{"formula": "CaMnTiN3", "sg": "Cm", "xc": "DFT-r2SCAN", "volume [Å³/atom]": 11.4}
{"formula": "baddeleyite (ZrO2)", "xc": "r²SCAN+U", "volume [Å³/atom]": 11.8, "experiment": "volume = 11.70 Å³/atom (diffraction)"}
{"formula": "rhombohedral HfIrSiTe6", "sg": "R-3m, #166", "xc": "r²SCAN+rVV10", "volume [Å³/atom]": 27.9}
{"formula": "triclinic CsTaS4", "sg": "P-1, #2", "xc": "DFT-HSE06", "volume [Å³/atom]": 35.1}
{"formula": "Mg3TiO5", "sg": "R-3m", "xc": "DFT-r2SCAN", "volume [Å³/atom]": 10.3}
{"formula": "monoclinic Ca4SnO5", "sg": "P2_1/m, #11", "xc": "DFT-r2SCAN", "volume [Å³/atom]": 15.1}
{"formula": "Co2HfGe", "sg": "Fm-3m", "xc": "DFT-r2SCAN", "volume [Å³/atom]": 13.5}
{"formula": "ZrMo2N4", "sg": "Pbcm", "xc": "DFT-r2SCAN", "volume [Å³/atom]": 11.3}